DFT results

| Formula | Space group | Case | experiment | Theory | Remark | Result |
|---|---|---|---|---|---|---|
| CuTaS₃ | Pnma | - | - | r²SCAN+rVV10 | - | energy of formation -0.92 eV per atom |
| Cr2VO5 | Cmcm | - | - | r²SCAN+U | - | largest atomic moment 2.36 μB; magnetisation 0.94 T; lead of parallel spins over the best other order 5 meV per magnetic atom |
| CsRbPt | F-43m | - | - | HSE06 | - | calculated band gap 2.17 eV |
| Na₂NiF₄ | Cmmm | - | - | PET-OMat, harmonic (on a structure that the potential relaxed and DFT didn't) | - | lowest optical phonon at Γ (negative if imaginary) by a learned potential 97 cm⁻¹; highest phonon at Γ without the LO shift by a learned potential 388 cm⁻¹; lowest phonon among the waves that double the cell (negative if imaginary) by a learned potential 16 cm⁻¹; most imaginary phonon (negative, or 0 if there is none) by a learned potential 0 cm⁻¹; top of the phonon spectrum by a learned potential 445 cm⁻¹; mean phonon frequency by a learned potential 243 cm⁻¹ |
| Cs₂InBr₅ | Cmcm | - | - | r²SCAN+rVV10 | - | calculated band gap 2.32 eV |
| michenerite (BiPdTe) | - | - | - | PBE | - | energy of formation -0.33 eV per atom |
| Na₂Ta₅S₁₂ | P31m | - | - | r2SCAN | - | net moment 0.00 μB per atom |
| Nb₄MnB₅ | Cmcm | - | - | r2SCAN | the magnetic order is undecided | largest atomic moment 2.47 μB; magnetisation 0.25 T; size of the spin polarisation at Fermi level 2 %; lead of parallel spins over the best other order 0.0 meV per magnetic atom |
| MnPdF4 | Pmn21 | element: Pd | - | PBEsol+U+V (U and V by linear response) | - | largest moment of an atom by PBEsol+U+V 4.19 μB |
| Sr₂CrOsO₆ | Fm3̄m | - | Sr2CrOsO6 (R-3): ordered moment 2.03 μB (for Cr, give or take 0.3, at 2 K, by neutron diffraction, on a powder); Sr2CrOsO6 (R-3): saturation moment per atom 0.022 μB (polycrystal, 4.5 K, vibrating-sample magnetometry up to 35 T) | PBE | - | largest atomic moment 1.98 μB; magnetisation 0.00 T |
| AuBi2I | P-3m1 | - | - | r2SCAN | - | net moment 0.00 μB per atom |
| EuB₃C₃ | Pm3̄n | - | - | PBE | - | shear modulus 113 GPa; Young's modulus 292 GPa |
| Li₃Mn₄Ni₄Ge₄ | R3m | - | - | r2SCAN | - | largest atomic moment 3.69 μB; magnetisation 0.93 T; size of the spin polarisation at Fermi level 38 %; lead of parallel spins over the best other order 66 meV per magnetic atom |
| RbGeBr₃ | Pna2₁ | - | RbGeBr3 (perovskite): band gap 2.74 eV | r2SCAN | - | calculated band gap 2.43 eV |
| CaMnN | P4₂/mmc | - | - | r2SCAN | - | net moment 0.00 μB per atom |
| MoTeSe | P3m1 | - | - | r²SCAN+rVV10 | - | density 7.28 g/cm³; energy above competing phases 28 meV/atom; cohesive energy 4.24 eV/atom |